Simulation summary

Q: What does DFT-r2SCAN give for CuAu-I ordered InGaAs2 [P-4m2]?
A: The modulus of rigidity (Hill average) is 36.60 GPa, the isotropic Young's modulus in the Voigt–Reuss–Hill (VRH) scheme is 92.38 GPa, the elastic constant C<sub>11</sub> is 119.8 GPa, the elastic constant C<sub>12</sub> is 24.81 GPa and the elastic constant C<sub>13</sub> is 48.15 GPa.

Task: estimate the MACE-MPA-0 (machine-learned potential) result for Zr2N2O [I4/mmm].
Answer: modulus of rigidity (Hill average) 19.42 GPa, isotropic Young's modulus in the Voigt–Reuss–Hill (VRH) scheme 55.52 GPa, highest Γ-point phonon frequency of the simulation cell 735.7 cm^-1, Hill-averaged Poisson ratio 0.429, longitudinal sound velocity v<sub>l</sub> (polycrystalline) 6.174 km s⁻¹ and transverse acoustic velocity v<sub>T</sub> in polycrystalline form 2.173 km s⁻¹

Q: What does GFN1-xTB (tight binding) give for SiC [R-3m]?
A: The modulus of rigidity (Hill average) is 124.9 GPa, the isotropic Young's modulus in the Voigt–Reuss–Hill (VRH) scheme is 309.2 GPa, the elastic constant C<sub>11</sub> is 381.8 GPa, the elastic constant C<sub>12</sub> is 105.6 GPa and the elastic constant C<sub>13</sub> is 84.96 GPa.
When SiC (phase not stated) is measured, the shear modulus is 186 GPa. When SiC (α, P63mc) is measured, the Young's modulus is 450 GPa (pressureless-sintered dense commercial ceramic).

Q: What does DFT (LDA) give for In<sub>2</sub>PAs [#115] (remark: doubtful)?
A: The modulus of rigidity (Hill average) is 28.94 GPa, the isotropic Young's modulus in the Voigt–Reuss–Hill (VRH) scheme is 75.20 GPa, the elastic constant C<sub>11</sub> is 107.5 GPa, the elastic constant C<sub>12</sub> is 31.13 GPa, the elastic constant C<sub>13</sub> is 49.19 GPa and the elastic constant C<sub>33</sub> is 87.72 GPa.

Task: estimate the EAM (force field) result for Co2PtPd [P4/mmm].
Answer: modulus of rigidity (Hill average) 66.23 GPa, isotropic Young's modulus in the Voigt–Reuss–Hill (VRH) scheme 179.8 GPa, elastic constant C<sub>11</sub> 318.3 GPa, elastic constant C<sub>12</sub> 136.6 GPa, elastic constant C<sub>13</sub> 186.4 GPa and elastic constant C<sub>33</sub> 242.4 GPa

Q: What does DFT (LDA) give for lithium chromium oxide [#12]?
A: The modulus of rigidity (Hill average) is 88.97 GPa, the isotropic Young's modulus in the Voigt–Reuss–Hill (VRH) scheme is 222.2 GPa, the maximum atom-resolved spin moment is 2.094 μB, the Hill-averaged Poisson ratio is 0.249, the longitudinal sound velocity v<sub>l</sub> (polycrystalline) is 7.534 km s⁻¹ and the transverse acoustic velocity v<sub>T</sub> in polycrystalline form is 4.358 km s⁻¹.
In experiments on LiCrO2 (R-3m), the ordered moment is 2.68 μB (for Cr, neutron diffraction).

Q: What does PET-MAD-S 1.6 (machine-learned potential) give for AlGaPSb [#25]?
A: The modulus of rigidity (Hill average) is 35.64 GPa and the isotropic Young's modulus in the Voigt–Reuss–Hill (VRH) scheme is 89.86 GPa.

Task: estimate the MACE-MPA-0 (machine-learned potential) result for Ni<sub>2</sub>AsSb [#187].
Answer: modulus of rigidity (Hill average) 49.33 GPa, isotropic Young's modulus in the Voigt–Reuss–Hill (VRH) scheme 129.9 GPa, elastic constant C<sub>11</sub> 187.7 GPa, elastic constant C<sub>12</sub> 104.6 GPa, elastic constant C<sub>13</sub> 73.93 GPa and elastic constant C<sub>33</sub> 183.9 GPa

Task: estimate the DFT-PBEsol result for lanthanum aluminate [#74] (remark: doubtful).
Answer: modulus of rigidity (Hill average) 81.59 GPa and isotropic Young's modulus in the Voigt–Reuss–Hill (VRH) scheme 214.9 GPa

Task: estimate the r²SCAN+rVV10 result for Bi<sub>2</sub>AlGa [#115] (on the lattice of GaAlSb2) (remark: doubtful).
Answer: modulus of rigidity (Hill average) 19.91 GPa, isotropic Young's modulus in the Voigt–Reuss–Hill (VRH) scheme 54.49 GPa, elastic constant C<sub>11</sub> 96.62 GPa, elastic constant C<sub>12</sub> 52.18 GPa, elastic constant C<sub>13</sub> 58.75 GPa and elastic constant C<sub>33</sub> 89.42 GPa

Task: estimate the PET-OMat-S (machine-learned potential) result for Hf3Co3Ge2Si [P-62m].
Answer: modulus of rigidity (Hill average) 81.05 GPa, isotropic Young's modulus in the Voigt–Reuss–Hill (VRH) scheme 209.7 GPa, elastic constant C<sub>11</sub> 244.9 GPa, elastic constant C<sub>12</sub> 113.4 GPa, elastic constant C<sub>13</sub> 134.1 GPa and elastic constant C<sub>33</sub> 277.8 GPa

Task: estimate the MACE-MPA-0 (machine-learned potential) result for lutetium scandate [#160].
Answer: modulus of rigidity (Hill average) 61.53 GPa, isotropic Young's modulus in the Voigt–Reuss–Hill (VRH) scheme 162.8 GPa, elastic constant C<sub>11</sub> 239.5 GPa, elastic constant C<sub>12</sub> 136.1 GPa, elastic constant C<sub>13</sub> 101.0 GPa and elastic constant C<sub>33</sub> 228.6 GPa

Task: estimate the PET-OMAD-S (machine-learned potential) result for 2H-gallium arsenide.
Answer: modulus of rigidity (Hill average) 36.73 GPa, isotropic Young's modulus in the Voigt–Reuss–Hill (VRH) scheme 92.72 GPa and E − E<sub>ZB</sub> 3.83 meV atom⁻¹
Experimentally, GaAs (F-43m) has a shear modulus of 46.6 GPa and a Young's modulus of 117 GPa.

Task: estimate the MACE-MPA-0 (machine-learned potential) result for Al<sub>4</sub>PbMgO<sub>8</sub> [#216] (on the lattice of MgCdAl4O8).
Answer: modulus of rigidity (Hill average) 45.38 GPa, isotropic Young's modulus in the Voigt–Reuss–Hill (VRH) scheme 127.0 GPa, elastic constant C<sub>11</sub> 264.1 GPa, elastic constant C<sub>12</sub> 181.9 GPa, elastic constant C<sub>44</sub> 48.48 GPa and Hill-averaged Poisson ratio 0.399

Q: What does PET-OMAD-S (machine-learned potential) give for NbTaC<sub>2</sub> [#156]?
A: The modulus of rigidity (Hill average) is 144.3 GPa, the isotropic Young's modulus in the Voigt–Reuss–Hill (VRH) scheme is 371.0 GPa, the elastic constant C<sub>11</sub> is 473.5 GPa, the elastic constant C<sub>12</sub> is 175.8 GPa, the elastic constant C<sub>13</sub> is 217.9 GPa and the elastic constant C<sub>33</sub> is 424.1 GPa.

Task: estimate the GFN1-xTB (tight binding) result for AlGa<sub>4</sub>InN<sub>6</sub> [#8].
Answer: modulus of rigidity (Hill average) 45.76 GPa and isotropic Young's modulus in the Voigt–Reuss–Hill (VRH) scheme 118.0 GPa